BiSnSe3 in R-3, +0.8% isotropic strain within the (0001) plane by r²SCAN+D3(BJ) => calculated minimum direct band gap 0.218 eV
CoRh3Sb4S4 in R3 by evGW@r²SCAN => calculated minimum direct band gap 1.621 eV
PtSSe in P63mc by r²SCAN+rVV10 => calculated minimum direct band gap 1.029 eV
GaInS3 in Cmc21, uniaxial strain ε = +0.5% along [001] by TASK => calculated minimum direct band gap 3.121 eV [experiment: unstrained GaInS3 (P61): band gap = 2.73 eV (imaging spectroscopic ellipsometry)]
SrHOBr in P63mc, using the SrHOCl cell parameters by ωB97X => calculated minimum direct band gap 10.66 eV
TiZr2Se6 in P-31m by hybrid DFT (HSE06) => calculated minimum direct band gap 1.358 eV
C14H14Cl2N2OZn in P-1, external pressure of 2 GPa by HSE06+D3(BJ) => calculated minimum direct band gap 2.649 eV
Zn5Mg2S5Se2 in Cm by optB88-vdW => calculated minimum direct band gap 2.132 eV
ZnTl2F4 in I4/mmm, +1% isotropic strain within the (001) plane by hybrid DFT (HSE06) => calculated minimum direct band gap 4.968 eV, median photon energy hν for optical transitions 8.791 eV, E(ε) − E(0) 0.410 meV per atom, average in-plane stress (σ_xx + σ_yy)/2 (tensile > 0) 0.596 GPa
AgYSe2 in C2/m, -3% isotropic strain within the (100) plane by TPSSh => calculated minimum direct band gap 2.107 eV
YbBr2 in P-3m1 by HSE06+D3 (remark: doubtful: two programs disagree under rVV10; 4f levels left out) => calculated minimum direct band gap 5.787 eV, hole effective mass (harmonic mean over directions) 1.125 m_e
8H-ZnS, +2.4% isotropic strain within the (11-20) plane by hybrid DFT (HSE06) => calculated minimum direct band gap 3.020 eV, E(ε) − E(0) 8.934 meV per atom, average in-plane stress (σ_xx + σ_yy)/2 (tensile > 0) 3.150 GPa [experiment: unstrained ZnS (8H, P63mc): band gap = 3.83 eV]
C7H6N2 in P21, external pressure of 2 GPa by rVV10 => calculated minimum direct band gap 3.259 eV
Cu2KRbC4 in P-4m2, external pressure of 4 GPa by DFT (r2SCAN) => calculated minimum direct band gap 1.688 eV
C3H9Br2IS in C2/c by DD-RSH-CAM => calculated minimum direct band gap 5.353 eV
AlAgSiS4 in I-4 by DFT (r2SCAN) => calculated minimum direct band gap 3.515 eV
Sn2BiSbS5 in Cmc21 by r²SCAN0 => calculated minimum direct band gap 1.718 eV
In2LiTe3I in Cm by DFT (LDA) => calculated minimum direct band gap 1.083 eV
Cd7S2Se2Te3 in R3m by PBEsol+D3(BJ) (remark: doubtful: the gap is so narrow that the bands may be crossed or inverted) => calculated minimum direct band gap 0.037 eV
Ga4NP2As in Cm, uniaxial strain ε = +1.5% along [001] by HSE12 => calculated minimum direct band gap 0.600 eV
KCsH2Cl4 in I422 by DFT (r2SCAN) => calculated minimum direct band gap 6.047 eV
C36H30Se6 in P-1 by PBE0-1/3 => calculated minimum direct band gap 2.895 eV
cinnabar-type HgSe in P3221, external pressure of 1 GPa by hybrid DFT (HSE06) => calculated minimum direct band gap 1.359 eV [experiment: HgSe (F-43m) at ambient pressure: band gap = 0.0 eV (zero-gap material)]
RhSrBaH5 in Imm2, uniaxial strain ε = +2.4% along [100] by DD-PBE0 => calculated minimum direct band gap 1.168 eV